Within DFT-PBEsol, GeSi2Sn (Pmm2, orthorhombic) (+4.5% shear strain between [100] and [001]) is found to have a minimum optical phonon frequency ω_min at the Γ point (imaginary modes negative) of 72.37 cm^-1.
stannite-type Cu2MnSe4Sn was studied in DFT-PBEsol, where its E_f equals -0.26 eV atom⁻¹.
Within DFT-PBEsol, AlAsGaP (Fmm2, orthorhombic) is found to have an E_f of -0.42 eV atom⁻¹.
Within PET-MAD-S 1.6 (machine-learned potential), a two-dimensional (2D) nanosheet of Ge2InS5Sb is found to have an E_f of -0.35 eV atom⁻¹.
Within DFT (r2SCAN), C2HfZr (R-3m, rhombohedral) (+2% biaxial strain in the (0001) plane) is found to have a volume per atom of 13.2 Å^3/atom.
SSeZn2 (P3m1, trigonal) (+3% biaxial strain in the (0001) plane) was studied in DFT-PBEsol, where its lattice parameter along the a axis equals 4.002 Å, its lattice constant c equals 18.73 Å, its D_calc equals 4.636 g cm⁻³, its average nearest-neighbour interatomic distance equals 2.380 Å, its shortest bond length from S to its first coordination sphere equals 2.325 Å and its maximum first-shell S–neighbour separation r_max equals 2.406 Å.
Hf3N8Ti5 (P2/m, monoclinic) was studied in DFT (r2SCAN), where its shortest bond length from Ti to its first coordination sphere equals 2.114 Å and its maximum first-shell Ti–neighbour separation r_max equals 2.211 Å.
Within LDA (VWN), AlLa2O6Ru (R-3, rhombohedral) (-0.5% uniaxial strain along [0001]) is found to have an average DOS within approximately ±0.2 eV of the Fermi level of 0.477 states/eV per atom, a spin polarization near EF of -74.41 % and a largest on-site spin moment of 0.592 Bohr magnetons.
CuAu-I ordered InGaAs2 (P-4m2) was studied in PET-MAD-S 1.6+D3(BJ) (machine-learned potential), where its G_VRH equals 32.12 GPa, its isotropic Young's modulus in the Voigt–Reuss–Hill (VRH) scheme equals 81.85 GPa, its stiffness matrix element C11 equals 108.8 GPa, its stiffness matrix element C12 equals 24.43 GPa, its stiffness matrix element C13 equals 46.75 GPa and its stiffness matrix element C33 equals 90.46 GPa.
HfO5W (Pmn21, orthorhombic) (+1% biaxial strain in the (010) plane, other dimensions held) was studied in PBE0@PBE, where its calculated smallest valence-to-conduction band gap at the same k-point equals 3.087 eV.
Within DFT-PBE, NbO8TaY2 (C2, monoclinic) (-1.5% uniaxial strain along [010]) is found to have an E_strained − E_unstrained of 1.865 meV atom⁻¹ and a σ (uniaxial, tension positive) of -2.953 GPa.
cubic O3SrTi (Pm-3m, cubic) was studied in DFT (r2SCAN), where its average electron effective mass equals 0.60 m_0. In experiments on it, the electron mass is 1.8 mₑ (roughly, a density-of-states mass, at light doping, below 9 K, from the electronic specific heat, on Nb-doped single crystals).
Within WC, B20 CoSi (P213, cubic) (-4.5% biaxial strain in the (001) plane, other dimensions held) (remark: doubtful) is found to have a mean biaxial stress (tension positive) of -32.88 GPa.
Within DFT-PBEsol, CsCl-type CuSc is found to have a bulk modulus B of 99 GPa.
Within SCAN, WHfC2 (P-6m2) (remark: doubtful: it includes the strain energy of another functional's geometry) is found to have an E_f of -0.33 eV atom⁻¹.
Within vdW-DF-C09, Ga2Te3 (R-3m, rhombohedral) is found to have a volume per atom of 26.8 Å^3/atom.
FeGe2LaPd (F222, orthorhombic) was studied in DFT (r2SCAN) (remark: doubtful: it includes the strain energy of another functional's geometry), where its E_f equals -0.67 eV atom⁻¹.
GePt3Si (Cmcm, orthorhombic) was studied in DFT (r2SCAN), where its average DOS within approximately ±0.2 eV of the Fermi level equals 0.327 states/eV per atom.
Within DFT-PBE, Ge2Sn (P-3m1, trigonal) is found to have an E_f of 0.04 eV atom⁻¹.
Within optB88-vdW, Mo3ReS8 (Imm2, orthorhombic) is found to have a volume per atom of 18.4 Å^3/atom.
Within DFT-PBE, AlGa3 (P4/mmm, tetragonal) is found to have an average DOS within approximately ±0.2 eV of the Fermi level of 0.400 states/eV per atom.
AuCuSn8 (C222, orthorhombic) was studied in PBE+D3(BJ), where its E_f equals -0.02 eV atom⁻¹.
Within revPBE+D3(BJ), F7HMgSr3 (Amm2, orthorhombic) is found to have a calculated bandgap energy of 4.59 eV.
Within DFT-PBE, paraelectric LiNbO3 (R-3c) (+1.5% biaxial strain in the (0001) plane, other dimensions held) is found to have an E_strained − E_unstrained of 4.349 meV atom⁻¹ and a mean biaxial stress (tension positive) of 4.606 GPa.
F6K2LiMn (Fm-3m, cubic) was studied in PBE+U, where its calculated bandgap energy equals 0.00 eV.
Within DFT (LDA), half-Heusler TaFeSb (F-43m) is found to have a minimum optical phonon frequency ω_min at the Γ point (imaginary modes negative) of 186.2 cm^-1.
Within DFT-PBE, AlMo4S8 (F-43m, cubic) is found to have a net magnetic moment μ of 0.04 μB per atom.
Within DFT-PBE, CoFe2Ni5 (P4/mmm, tetragonal) is found to have a net magnetic moment μ of 1.29 μB per atom.
gamma-N4Si3 was studied in PET-OMat-S (machine-learned potential), where its volume per atom equals 8.4 Å^3/atom. Experimentally, N4Si3 (P63/m) has a volume of 10.39 Å³/atom (200 K, diffraction).
AlInN2 (P3m1, trigonal) (-1.5% uniaxial strain along [0001]) was studied in HSE06@PBE, where its calculated smallest valence-to-conduction band gap at the same k-point equals 1.387 eV. When Al0.5In0.5N (alloy, wurtzite, P63mc) is measured, the optical gap is 2.56 eV (film, sputtered on sapphire, degenerate n-type 10^20-10^21 cm-3, Burstein-Moss shifted).
Within DFT-PBEsol, hexagonal La2O3 (+1.6% biaxial strain in the (0001) plane) is found to have a volume per atom of 16.1 Å^3/atom. In the lab, unstrained La2O3 (Ia-3) shows a volume of 18.62 Å³/atom (diffraction).
Within DFT-PBEsol, orthorhombic GeNi (-2.4% biaxial strain in the (100) plane, other dimensions held) (remark: doubtful) is found to have an E_strained − E_unstrained of 17.86 meV atom⁻¹.